Calculated properties

- Sn₄S₅Se₃ (space group R3m, No. 160), neutral Se antisite on the S site (site 3 of 3), supercell size: 24 atoms, reference: pure elements: r2SCAN formation energy 0.12 eV
- Cu2InAl3 (space group Fmm2), (110) surface, 8.8 Å film: PW91 (remark: doubtful: it includes the strain energy of another functional's geometry) surface energy 0.93 J/m²
- AlSc₃Y₂La₂O₁₂ (space group P4̄, No. 81): MACE-MPA-0 (machine-learned potential) formation energy -3.52 eV per atom
- tungsten molybdenum carbide WMo₂C₃ (space group Cm, No. 8), (0 1 0) facet, 7.2 Å thin film: r2SCAN density of states within about 0.2 eV of the Fermi level 0.414 states/eV per atom
- barium iron niobium oxide Ba₂FeNbO₆ (space group P4/mmm, No. 123), neutral Cu interstitial, 30-atom host supercell: r2SCAN (remark: not the ground state) largest shift of a host atom 0.432 Å
- Co2Ni2Cu (space group Immm), (001) surface, 6.2 Å film: PBEsol calculated band gap 0.00 eV
- CSi₅ (space group C2/m, No. 12): PET-OMat-S (machine-learned potential) volume 16.6 Å³ per atom
- tantalum oxide Ta₂O₅ (space group Cmmm, No. 65), (0 1 0) facet, 13.0 Å thin film: SevenNet-l3i5 (machine-learned potential) surface energy 0.66 J/m²
- scandium lutetium aluminum oxide ScLuAl₂O₆ (space group P3̄m1, No. 164), N-on-O substitution (site 1 of 3), 1 out of 18: PBEsol net spin moment of the cell 1 μB, largest spin moment on one atom 0.596 μB
- Li2IrReO6 (space group R-3): revTPSS calculated gap between filled and empty levels 0.198 eV
- InGaNAs (space group P3m1): PBEsol lattice constant a 3.716 Å, lattice constant c 12.63 Å
- nickel silicide NiSi (space group Pmmn, No. 59), (1 0 0) facet, 4.4 Å thin film: optB88-vdW work function 4.71 eV [observed: NiSi (Pnma): work function = 4.7 eV]
- chalcopyrite AlCuS₂: LDA volume 17.8 Å³ per atom [observed: volume = 18.57 Å³/atom (diffraction)]
- (1 1 0)-oriented thortveitite-type In₂Ge₂O₇ surface (space group C2/m, No. 12), 10.5 Å thin film: HSE06@PBE calculated smallest direct gap 3.634 eV [observed: bulk In2Ge2O7 (C2/m): band gap = 4.43 eV]
- magnesium zinc oxide Mg₃ZnO₄ (space group R3̄m, No. 166), (112̄0) facet, 4.5 Å thin film: MACE-MPA-0 (machine-learned potential) surface energy 1.94 J/m²
- indium gallium nitride InGaN₂ (space group P4̄m2, No. 115): WC (remark: doubtful: it includes the strain energy of another functional's geometry) energy of mixing from InN and GaN in the F-43m structure 45.80 meV/atom
- PbSi₄C₅ (space group R3m, No. 160), N-on-C substitution (site 3 of 5), 1 out of 15: LDA (remark: doubtful) net spin moment of the cell 0.000 μB, largest spin moment on one atom 0.000 μB
- BiSb₃Te₆ (space group Pm, No. 6), two-dimensional (2D) nanosheet, 1-layer: LDA electron affinity 4.48 eV
- α-Bi₂Mg₃: MACE-MPA-0+D3(BJ) (machine-learned potential) formation energy -0.19 eV per atom [observed: formation enthalpy = -155 kJ/mol, or -0.321 eV/atom (La2O3 type (D5_2), 298 K)]
- Na₄K₄AsPCl₂ (space group Pm, No. 6), neutral Na monovacancy (next to 3 Cl and 1 P), supercell size: 24 atoms, reference: pure elements: PET-OMat-S (machine-learned potential) formation energy 0.39 eV
- intermetallic RuRh (space group R3̄m, No. 166): MACE-MPA-0 (machine-learned potential) volume 14.1 Å³ per atom
- (0 1 0)-oriented Si₂GeN₄ surface (space group P2₁/m, No. 11), 4.4 Å thin film: revPBE+D3(BJ) electron affinity 4.92 eV
- (1 1 0)-oriented Al₃PN₂ surface (space group Cmc2₁, No. 36), 15.1 Å thin film: LDA electron affinity 3.62 eV
- (112̄0)-oriented intermetallic MgBi surface (space group P6̄m2, No. 187), 5.5 Å thin film: LDA work function 2.92 eV